Simulation summary

Experimentally, C6H6S6 (P21/c) at ambient pressure has a volume of 14.51 Å³/atom (293 K, diffraction). We ran HSE06+D3 on C6H6S6 in P21/c (at 4.5 GPa) and found that its volume is 11.3 Å³/atom. When S1 Sc2 in P6$_{3}$mc, hexagonal (under 3 GPa pressure) is calculated with MACE-MPA-0 (machine-learned potential), the volume is 20.0 Å³/atom. When unstrained AgGaS2 (I-42d) is measured, the volume is 21.30 Å³/atom (diffraction). We ran HSE06 on chalcopyrite AgGaS$_{2}$ in I$\bar{4}$2d, tetragonal (+0.8% isotropic strain within the (110) plane) and found that its volume is 21.9 Å³/atom. We ran r2SCAN on Hf3 Ni1 Pt1 Zr3 in R3, rhombohedral and found that its volume is 19.5 Å³/atom. When Ta2 V1 W3 in P4/mmm, tetragonal is calculated with r2SCAN, the volume is 16.0 Å³/atom. We ran r2SCAN on Nb2 O10 Ta1 V1 in Cm, monoclinic (under 8 GPa pressure) and found that its volume is 12.0 Å³/atom. When Co4 Mo3 Ni5 in P4/mmm, tetragonal is calculated with PBEsol, the volume is 11.4 Å³/atom. We ran r2SCAN on Fe1 Mg1 Sc2 in P4/mmm, tetragonal (-2% isotropic strain within the (001) plane) and found that its volume is 18.9 Å³/atom. We ran HSE06 on Au1 Cu3 In1 Pd1 in P3m1, trigonal and found that its volume is 14.9 Å³/atom. We ran r2SCAN on Ag1 Al1 Cu1 Pt1 in Pmmm, orthorhombic (-0.8% isotropic strain within the (001) plane) and found that its volume is 14.3 Å³/atom. We ran PBEsol on Ni2PtAl3 in P3m1 (-1% biaxial strain in the (10-10) plane) and found that its volume is 13.2 Å³/atom. When Ba1 I1 O6 Rh1 in P312, trigonal is calculated with LAK, the volume is 15.6 Å³/atom.